Simulation summary

- CSi5 (R32, rhombohedral): GAM ΔHf 0.3 eV per atom
- ordered Mg0.5Zn0.5Se (I-42d, tetragonal): DFT (PBEsol) ΔHf -0.9 eV per atom
- IrCo5Ni4 (P3m1, trigonal): SevenNet-0 (machine-learned potential) ΔHf 0.1 eV per atom
- WVS4 (Cm, monoclinic): PET-OMat-S (machine-learned potential) (remark: doubtful: it includes the strain energy of another functional's geometry) ΔHf -0.8 eV per atom
- CsRbPtC2 (P3m1): HSE06 hybrid DFT ΔHf -0.1 eV per atom
- BaPbMnO4 (I4mm, tetragonal): MS-PBEl (remark: doubtful: it includes the strain energy of another functional's geometry) ΔHf -1.9 eV per atom
- HfZr2NbTe8 (C2/m, monoclinic): rev-vdW-DF2 ΔHf -0.7 eV per atom
- Sc4GeSe3 (P2/c): SevenNet-0 (machine-learned potential) ΔHf -1.5 eV per atom
- V2Os (P-3m1, trigonal): OFR2 ΔHf -0.3 eV per atom
- ordered PbGe0.5Si0.5P2 (I-4, tetragonal): SevenNet-l3i5 (machine-learned potential) (remark: doubtful: it relaxed to a cell whose proportions differ from the given one's by over 8%) ΔHf 0.0 eV per atom
- CaMnO3 (Pm-3m): SCAN+rVV10 (remark: not the ground state) ΔHf -2.7 eV per atom [lab value: CaMnO3 (Pnma): formation enthalpy -1238 kJ/mol (powder)]
- P3Cl14Br (I4/m, tetragonal): HSE06 hybrid DFT ΔHf -0.6 eV per atom
- ordered Mg0.5Cd0.5O (Pmmn, orthorhombic): DFT (PBEsol) ΔHf -1.9 eV per atom
- Ta4ReWMnCu (Pmm2, orthorhombic): DFT (PBEsol) ΔHf -0.1 eV per atom
- BaSrPb (P4/nmm): N12 ΔHf -0.4 eV per atom
- HfCoSn (P-62m, hexagonal): r2SCAN meta-GGA ΔHf -0.4 eV per atom
- KBiTi2O6 (R3, rhombohedral): DFT (PBEsol) ΔHf -2.5 eV per atom
- ordered Ta0.5Nb0.5W (Fm-3m, cubic): DFT (PBEsol) ΔHf -0.1 eV per atom
- HgGaSbS (R3m, rhombohedral): HSE06 hybrid DFT ΔHf -0.3 eV per atom
- WPt6Sn (P4/mmm, tetragonal): r2SCAN meta-GGA ΔHf -0.2 eV per atom
- TaPd7 (C2/m, monoclinic): SCAN ΔHf -0.3 eV per atom
- Cd5Hg2Te7 (R3m, rhombohedral): TM (remark: doubtful: it includes the strain energy of another functional's geometry) ΔHf -0.3 eV per atom
- AuBi (P63/mmc, hexagonal): HSE06 hybrid DFT ΔHf 0.0 eV per atom
- KAlBiH (P3m1, trigonal): HSE06 hybrid DFT ΔHf -0.3 eV per atom